ordered Cd0.25Hg0.75I0.75Br1.25 (space group #25) | LDA | atomic volume 33 Å³/atom
rock-salt LaTe | GGA-PBEsol | atomic volume 33 Å³/atom; vs measured: volume 33.11 Å³/atom (diffraction)
strontium silver oxide Sr2AgO4 (space group #139) | GGA-PBE | atomic volume 15 Å³/atom
ordered Ba0.25Ca0.75TiO3 (space group #229) | SevenNet-0 (machine-learned potential) | atomic volume 12 Å³/atom
spinel MgSc2Se4 | GGA-PBEsol | atomic volume 24 Å³/atom
L12 LaSn3 (space group Pm-3m) | SevenNet-l3i5 (machine-learned potential) | atomic volume 28 Å³/atom; vs measured: volume 27.34 Å³/atom (diffraction)
Sc-Al-Ru compound Sc4AlRu3 (space group #229) | GGA-PBEsol | atomic volume 17 Å³/atom
ordered Ga1.5Al0.5O3 (space group #146) | MACE-MPA-0 (machine-learned potential) | atomic volume 10 Å³/atom
Ba2SnPbZr4O12 (space group Amm2) | GGA-PBEsol | atomic volume 14 Å³/atom
hcp Ni | SevenNet-l3i5 (machine-learned potential) | atomic volume 11 Å³/atom; vs measured: Ni (Fm-3m): volume 10.94 Å³/atom (diffraction)
TiNbSi2 (space group Immm) | PET-OMat-S (machine-learned potential) | atomic volume 15 Å³/atom
niningerite (MgS) | SevenNet-l3i5 (machine-learned potential) | atomic volume 18 Å³/atom; vs measured: volume 17.61 Å³/atom (diffraction)
ordered Si0.375Ge0.625 (space group #215) | GGA-PBEsol | atomic volume 22 Å³/atom
titanium niobium boride TiNbB2 (space group #38) | GGA-PBEsol | atomic volume 11 Å³/atom
rutile F2Mg | PET-MAD-S 1.6+D3(BJ) (machine-learned potential) | atomic volume 11 Å³/atom; vs measured: volume 10.73 Å³/atom (diffraction)
rutile-type O2Si | GGA-PBEsol | atomic volume 8 Å³/atom; vs measured: volume 7.77 Å³/atom (diffraction)
BrCs3I2 (space group #65) | GGA-PBEsol | atomic volume 44 Å³/atom
half-Heusler CoSbTi | PET-OMat-S (machine-learned potential) | atomic volume 17 Å³/atom
Cd2TeSe (space group P-4m2) | GGA-PBE | atomic volume 33 Å³/atom
Cu2HfP2 (space group P-3m1) | GGA-PBEsol | atomic volume 15 Å³/atom
Ni-Pt-Ag-Cu compound NiPtAg6Cu8 (space group #6) | GGA-PBEsol | atomic volume 14 Å³/atom
ordered SrZr0.5Ti0.5O3 (space group #87) | GGA-PBEsol | atomic volume 13 Å³/atom
Pb3Se2Te (space group #15) | GGA-PBEsol | atomic volume 30 Å³/atom
wurtzite CdTe | PET-OMAD-S+D3(BJ) (machine-learned potential) | atomic volume 33 Å³/atom; vs measured: CdTe (F-43m): volume 34.01 Å³/atom (diffraction)